- ZrHfN2 (space group P-6m2): MACE-MPA-0 (machine-learned potential) shear modulus (VRH average) 150.2 GPa, Young's modulus E in the Hill approximation 375.1 GPa, stiffness matrix element C11 462.8 GPa, stiffness matrix element C12 138.9 GPa, stiffness matrix element C13 131.9 GPa, stiffness matrix element C33 507.3 GPa
- ordered CsI0.25Cl0.75 (space group Im-3m, #229): DFT-PBEsol cell volume per atom 37.3 Å3/atom
- rock-salt yttrium monosulphide (space group Fm-3m, #225): DFT (r2SCAN) average DOS within approximately ±0.2 eV of the Fermi level 0.445 states/eV per atom, avg. Fermi velocity vF 8.948 10⁵ m/s, shear modulus (VRH average) 47.43 GPa, Young's modulus E in the Hill approximation 122.9 GPa, stiffness matrix element C11 241.0 GPa, stiffness matrix element C12 29.53 GPa [observed: shear modulus 48.88 GPa (NaCl type, polycrystal), Young's modulus 125.5 GPa (single crystal, isotropic average of ultrasonic single-crystal elastic constants), C11 250 GPa, C12 20 GPa]
- AgCuSn2 (space group P3m1, #156): r²SCAN+SOC (remark: doubtful: it includes the strain energy of another functional's geometry) formation enthalpy 0.28 eV/atom
- zinc-blende BeSe (space group F-43m): DFT (LDA) theoretical Eg^dir 4.423 eV [observed: smallest direct gap 5.5 eV (zincblende, direct gap at zone centre)]
- ordered Ga0.5In0.5As (space group R-3m, #166): DFT-PBEsol average DOS within approximately ±0.2 eV of the Fermi level 0.549 states/eV per atom, avg. Fermi velocity vF 7.952 10⁵ m/s, shear modulus (VRH average) 24.53 GPa, Young's modulus E in the Hill approximation 66.47 GPa, stiffness matrix element C11 106.5 GPa, stiffness matrix element C12 53.44 GPa
- ZrTaC2 (space group P4/mmm, #123): DFT (r2SCAN) electrical resistivity at 300 K 20.4 μΩ-cm
- B4 magnesium sulphide: DFT-PBEsol theoretical Eg^dir 3.316 eV
- cubic K3Sb (space group Fm-3m): DFT-PBEsol theoretical Eg^dir 0.893 eV [observed: band gap 1.4 eV (cubic, p-type photocathode)]
- delafossite copper(I) aluminate (space group R-3m, #166), P = 8 GPa: DFT-PBEsol incompressibility 215 GPa [observed: CuAlO2 (R-3m): bulk modulus 200 GPa (high-pressure X-ray diffraction)]
- 2H-SiC (space group P63mc): PET-OMat-S (machine-learned potential) cell volume per atom 10.5 Å3/atom [observed: volume 10.34 Å³/atom (diffraction)]
- ordered Sc0.5Al0.5N (space group R-3m, #166), +3.38% shear, axes [0001] and [11-20]: DFT-PBEsol incompressibility 232 GPa